Computed values

Formula; Symmetry; Case; experiment; Theory; Remark; Highest zone-center phonon frequency [cm-1]
B1 scandium nitride; -; -; ScN (Fm-3m): highest zone-centre phonon = 340.7 cm⁻¹ (film, spectroscopic ellipsometry); r²SCAN; without LO-TO splitting; 306
Mg3TaIr4; P4/mmm; -; -; SevenNet-0 (machine-learned potential); without LO-TO splitting; 312
Zr2Ge; P4/nmm; -; -; PET-MAD-S 1.6 (machine-learned potential); without LO-TO splitting; 257
cubic GaIr7; Fm-3m; -; -; HSE12; without LO-TO splitting; 223
rhombohedral Cl6LiNaSr2; R3; -; -; PET-OMAD-S (machine-learned potential); without LO-TO splitting; 228
rhombohedral AgAuCl6; R-3; -1% biaxial strain parallel to (0001); -; PBEsol+D3(BJ)-ATM; without LO-TO splitting; 315
FrBe2BO3F2; R32; +2% biaxial strain in the (0001) plane, other dimensions held; -; PBEsol; without LO-TO splitting; 1232
tetragonal ordered In0.25Ga0.75N; I-42m; -; -; r²SCAN; without LO-TO splitting; 664
1T-vanadium disulfide; -; -; highest zone-centre phonon = 390 cm⁻¹ (powder, 5 K, far-infrared absorption in a CsI pellet); r2SCAN+D3(BJ); without LO-TO splitting; 397
tetragonal MgSbZr; P4/nmm; -; -; PET-OMAD-S (machine-learned potential); without LO-TO splitting; 238
monoclinic copper(III) fluoride; C2/m; -2.4% biaxial strain parallel to (001); -; PET-OMat-S+D3(BJ) (machine-learned potential); without LO-TO splitting; 501
orthorhombic InKS; Pnma; -; -; HSE06; without LO-TO splitting; 230
rhombohedral AsCuGeTe; R3m; fixed CuSiAsTe cell; -; PBEsol; without LO-TO splitting; 261
tetragonal As4BeMgSn2; I-42m; -; -; r²SCAN; without LO-TO splitting; 485
monoclinic Cr2InS3Sc6; C2/m; -; -; r²SCAN; "not the ground state; without LO-TO splitting"; 355
monoclinic As2CdP2Sn2Zn; C2; ε_[001] = +2%, uniaxial; -; PET-MAD-S 1.6 (machine-learned potential); without LO-TO splitting; 320
orthorhombic vanadium monoboride; Pnma; -; -; r²SCAN; without LO-TO splitting; 794
SrMgPtGe2; I-4m2; -; -; HSE12; without LO-TO splitting; 290
Mn2Fe3; Fmmm; -; -; PET-OMat-S (machine-learned potential); without LO-TO splitting; 296
cubic CuRhScZn; F-43m; -; -; PBEsol; without LO-TO splitting; 251
monoclinic scandium tantalate; C2/c; -; -; r²SCAN; without LO-TO splitting; 822
tetragonal AlAu2CaS4; I-42m; -; -; PBEsol; without LO-TO splitting; 430
Ta2W4Mo; R-3m; -0.8% uniaxial strain along [0001]; -; r²SCAN; without LO-TO splitting; 240
triclinic Hf2S3Se3Ti; P1; P = 6 GPa; -; PET-OMAD-S+D3(BJ) (machine-learned potential); without LO-TO splitting; 354